formula & symmetry & case & theory & remark & result & measured \\
\hline
InPS2Se2 & C2 & - & GGA-PBEsol & - & B0 20 GPa & - \\
Na4LiInO4 & C2 & - & r²SCAN & - & highest Γ-point phonon frequency of the simulation cell 527.2 cm^-1; mixing enthalpy with respect to C2/m Li5InO4 and C2/m Na5InO4 31.26 meV per atom & - \\
CoPt2Pd & P4/mmm & - & DFT-LDA & - & volume 14 Å³/atom & - \\
bismuth niobate & C2/c & (001) plane strained biaxially by -2% & r²SCAN & - & volume 13 Å³/atom & unstrained BiNbO4 (P-1): volume = 13.55 Å³/atom (diffraction) \\
ScIr2Ga4 & R-3m & - & r²SCAN & - & intrinsic resistivity at 300 K 22 μΩ·cm & - \\
AlLaAgIn & F-43m & - & DFT-LDA & - & volume 22 Å³/atom & - \\
La2InSn3Al4 & Amm2 & - & r²SCAN & doubtful: it relaxed to a cell whose proportions differ from the given one's by over 8% & calculated energy band gap 0.0 eV & - \\
W2MnCr3 & Amm2 & - & MS1 & - & volume 13 Å³/atom & - \\
PbLu2O4 & Cmcm & - & MACE-MPA-0 (machine-learned potential) & - & ΔHf -3.0 eV atom⁻¹ & - \\
chalcopyrite copper gallium diselenide & I-42d & - & r2SCAN+D3(BJ) & - & volume 21 Å³/atom & volume = 21.76 Å³/atom (293 K, diffraction) \\
HfSn2S6 & R-3 & - & QSGW & - & calculated minimum direct energy gap 2.417 eV & - \\
Sr2H4SeS3 & Cm & -3% uniaxial strain along [001], other dimensions held & HSE06+D3(BJ) & - & calculated minimum direct energy gap 4.370 eV; E_strain 2.351 meV per atom; applied uniaxial stress (σ > 0 for tension) -1.185 GPa & - \\
Hf3Rh & Fm-3m & on the lattice of Nb3Rh & GGA-PBEsol & - & near-Fermi-level density of states (DOS, window half-width ≈ 0.2 eV) 1.053 states/eV per atom; average electron speed at the Fermi level 4.407 10⁵ m/s; polarization-averaged intraband plasma energy 6.368 eV; direction-averaged ρλ 6.317 10⁻¹⁶ Ω m² & - \\
BiScSeTe2 & R-3m & - & optB88-vdW & doubtful: it includes the strain energy of another functional's geometry & ΔHf -0.8 eV atom⁻¹ & - \\
As4Se3 & R-3m & - & r2SCAN+D3(BJ) & - & a 3.748 Å; lattice constant c 39.37 Å; mass density 5.581 g cm⁻³; average nearest-neighbor distance 2.611 Å; minimum distance from As to its nearest neighbors 2.529 Å; maximum first-shell bond length around arsenic 2.779 Å & - \\
Cu2Al2SeS3 & C2 & -1% uniaxial strain along [010] & PET-OMAD-S (machine-learned potential) & - & volume 19 Å³/atom & - \\
AsSe3S2F & P1 & - & DFT-LDA & - & calculated energy band gap 0.8 eV & - \\
ordered In0.25Al0.75Sb & I-42m & (100) plane strained biaxially by -2% & GGA-PBEsol & - & lowest zone-centre optic mode frequency (negative when imaginary) 48.45 cm^-1 & - \\
Y4O4IBr3 & Cm & - & rVV10 & - & hole effective mass mh* harmonically averaged over directions 0.773 m0; G_VRH 19.37 GPa; Hill-averaged Young's modulus 50.17 GPa; highest Γ-point phonon frequency of the simulation cell 500.1 cm^-1; mixing enthalpy with respect to R-3m YOBr and R-3m YOI 0.580 meV per atom; Poisson's ratio (Hill) 0.295 & - \\
ZnS & P3m1 & -0.5% biaxial strain in the (10-10) plane & Stillinger-Weber (force field) & - & volume 20 Å³/atom & unstrained ZnS (10-layer polytype, P63mc): volume = 19.76 Å³/atom (diffraction) \\
wurtzite beryllium oxide & - & uniaxial [1-100] strain of +1.2% & r²SCAN & - & calculated minimum direct energy gap 8.420 eV & unstrained BeO (P63mc): band gap = 10.6 eV \\
Ni2CuGa & P4/mmm & +2.25% shear deformation between [110] and [001] & OFR2 & - & calculated energy band gap 0.0 eV & - \\
ordered Sr0.25Ca0.75S & P4/mmm & - & r²SCAN & - & εs 11 & - \\
Tl2SiSe3 & P-1 & - & DD-r2SCANH & - & calculated energy band gap 2.6 eV & Tl2SiSe3 (phase not stated): band gap = 2.1 eV \\
Hf2Ta2CN3 & Pmmm & - & OFR2 & - & near-Fermi-level density of states (DOS, window half-width ≈ 0.2 eV) 0.335 states/eV per atom & - \\
TiV3Rh2Pt2 & Fmmm & - & GGA-PBEsol & - & volume 14 Å³/atom & - \\
AlBP2 & P-4m2 & - & GGA-PBEsol & - & hole effective mass mh* harmonically averaged over directions 0.312 m0 & - \\
HfAgInSn & Pmmm & - & WC & doubtful: it includes the strain energy of another functional's geometry & ΔHf -0.2 eV atom⁻¹ & - \\
CsAcO2 & P63/mmc & - & r²SCAN & doubtful: two programs disagree under PBEsol & Δn (ne − no) -0.064 & - \\
AgLa2 & P4/mmm & - & HSE & - & ΔHf -0.2 eV atom⁻¹ & - \\
Ni2Fe3 & Immm & - & r²SCAN & doubtful: it relaxed to a cell whose proportions differ from the given one's by over 8% & near-Fermi-level density of states (DOS, window half-width ≈ 0.2 eV) 0.623 states/eV per atom; spin polarization ratio near the Fermi energy -57.79 %; G_VRH 62.62 GPa; Hill-averaged Young's modulus 168.6 GPa; largest single-site spin moment (m_max) 3.044 Bohr magnetons; Poisson's ratio (Hill) 0.346 & Fe0.60Ni0.40 (alloy, Fm-3m): shear modulus = 72 GPa (paramagnetic-state modulus); Fe0.6Ni0.4 (alloy, Fm-3m): ordered moment = 2.44 μB (polycrystal, for Fe, 298 K, disordered, neutron scattering) \\
SnZnS2 & R3m & - & DFT-LDA & - & conduction-band effective mass 0.43 m0 & - \\